DFT results

GGA-PBE run on pyrite-type PtSb2 finished: volume = 23.9 Å³/atom [observed: volume 22.28 Å³/atom (diffraction)]
GW (G0W0 from PBE) run on As2S3 (#12), cell parameters taken from As2Se3 finished: calculated band gap Eg = 1.17 eV [observed: unstrained As2S3 (monoclinic alpha (orpiment), P21/c): band gap 2.7 eV (optical absorption)]
GGA-PBE run on HfZrCu2Si4 (P4mm), -2% biaxial strain in the (001) plane finished: lattice strain perpendicular to the (001) planes = 2.031 %
r²SCAN run on Y2ScAlO6 (P-6m2) finished: volume = 12.7 Å³/atom
SevenNet-0 (machine-learned potential) run on SrRu2HfO6 (#225) finished: B0 = 195 GPa
GGA-PBE run on WReS3Se, freestanding sheet, in-plane uniaxial ε = -1.5%, ⊥ shortest lattice translation finished: in-plane lateral strain = 0.446 %
GLLB-SC run on ZnBi2Te4, freestanding sheet, under an in-plane biaxial strain of +2.4% (remark: doubtful) finished: hole eff. mass (directional harmonic avg.) = 0.497 m_e
AM05 run on B2 CuPd (Pm-3m), -2% biaxial strain in the (001) plane (remark: doubtful) finished: density of states within about 0.2 eV of the Fermi energy = 0.668 states/eV per atom
LDA run on HfZrSi2O8 (#119), biaxially strained by +3% in the (001) plane finished: lattice strain perpendicular to the (001) planes = -1.663 %
LDA run on Sn4S4Se3Te (P3m1), +1% uniaxial strain along [11-20] finished: calculated band gap Eg = 0.00 eV
GGA-PBEsol run on Na2PdC2 (#164), biaxially strained by +2.4% in the (0001) plane finished: average electron effective mass = 0.21 m_e
SevenNet-l3i5 (machine-learned potential) run on Ru2Co2Ni (R3m) finished: enthalpy of formation = 0.13 eV per atom
PET-OMAD-S (machine-learned potential) run on SiC (#187) finished: elastic stiffness constant C44 = 81.11 GPa, isotropic Poisson ratio (VRH) = 0.213, longitudinal wave speed cL in a polycrystal = 11.02 km s⁻¹, transverse sound velocity vt of the polycrystalline aggregate = 6.651 km s⁻¹, Debye temperature (elastic) = 988.6 K [observed: SiC (3C, F-43m): Debye temperature 1200 K; SiC (phase not stated): longitudinal speed of sound 11.73 km/s (ultrasonic), transverse speed of sound 7.27 km/s (approximate); SiC (α, P63mc): Poisson's ratio 0.14 (ceramic, sintered)]
GGA-PBE run on NiAg (Cmmm) finished: volume = 14.6 Å³/atom
r²SCAN run on MnSnSe3 (#146), ferromagnetic order finished: density of states within about 0.2 eV of the Fermi energy = 0.424 states/eV per atom, near-EF spin polarization = 38.67 %, maximum site-projected spin moment = 4.247 μB
MACE-MPA-0 (machine-learned potential) run on ScTaPd2Ga2 (#26) finished: Voigt–Reuss–Hill shear modulus = 43.94 GPa, VRH Young's modulus = 119.0 GPa, isotropic Poisson ratio (VRH) = 0.354, longitudinal wave speed cL in a polycrystal = 4.503 km s⁻¹, transverse sound velocity vt of the polycrystalline aggregate = 2.139 km s⁻¹, Debye temperature (elastic) = 280.5 K
LDA run on Ba2RuSnO6 (#123), biaxially strained by +1% in the (001) plane (remark: doubtful) finished: near-EF spin polarization = 2.15 %, maximum site-projected spin moment = 0.135 μB
GGA-PBE run on PtZn (#123), cell parameters taken from NiZn finished: elastic stiffness constant C13 = 385.3 GPa, elastic stiffness constant C33 = 475.4 GPa, elastic stiffness constant C44 = 186.3 GPa, direction-averaged Drude plasma frequency = 8.218 eV, free-carrier plasma energy in the ab plane = 7.297 eV, Drude ħω_p (c-axis component) = 9.803 eV
BLYP run on PbTiO3 (I4/mcm), at 16 GPa finished: calculated band gap Eg = 1.54 eV
GGA-PBEsol run on Li4CuF5 (#139) finished: density of states within about 0.2 eV of the Fermi energy = 0.075 states/eV per atom, Voigt–Reuss–Hill shear modulus = 20.52 GPa, VRH Young's modulus = 55.63 GPa, elastic stiffness constant C11 = 132.6 GPa, elastic stiffness constant C12 = 65.55 GPa, elastic stiffness constant C13 = 46.29 GPa
r²SCAN run on Al3As2Sb (#156) (remark: doubtful) finished: total (electronic + ionic) dielectric constant = 10.9
PBE+D3(BJ) run on TaMoS2Se2 (#156) finished: volume = 19.3 Å³/atom
GGA-PBE run on Fe2CoNi (P4/mmm) finished: electronic DOS g(EF) = 1.048 states/eV per atom, average electron speed at the Fermi level = 3.163 10⁵ m/s, near-EF spin polarization = -45.60 %, maximum site-projected spin moment = 2.562 μB
SCAN run on InB2N2P (Cm) (remark: doubtful: it includes the strain energy of another functional's geometry) finished: enthalpy of formation = -0.24 eV per atom